Calculated properties

DFT (r2SCAN) run on monoclinic Cu1 Ni1 Sc2 (001) (P2₁/m), NSP calculation finished: work function = 3.41 eV
DFT (r2SCAN) run on orthorhombic B3 Nb5 (Amm2) finished: magnetic moment = 0.00 μB per atom
AMSET (on r2SCAN's bands) run on CdGeP₂ chalcopyrite, light: lamp, lifetime: 1, gap: HSE06, bands: semilocal finished: mobility of electrons in the cell = 2412.1 cm²/(V s), mobility of holes in the cell = 405.1 cm²/(V s)
DFT (r2SCAN) run on rhombohedral C2 Ca2 Te1 (R-3m) finished: computed least direct gap = 2.37 eV
r2SCAN+U run on monoclinic Fe1 O4 P1 (C2) finished: bulk modulus = 59 GPa; vs observed: Fe1 O4 P1 (P3121): bulk modulus 24.2 GPa (high-pressure neutron powder diffraction)
DFT (r2SCAN) run on rhombohedral F4 Ge1 Zn1 (R-3m) finished: magnetic moment = 0.00 μB per atom
r2SCAN+rVV10 run on monoclinic Au2 Ir2 Te5 (C2/m) finished: magnetic moment = 0.00 μB per atom
r2SCAN+rVV10 run on monoclinic Bi1 O5 Sc2 (P2₁/c) finished: density = 6.26 g/cm³, energy above competing phases = 50 meV/atom, cohesive energy = 5.99 eV/atom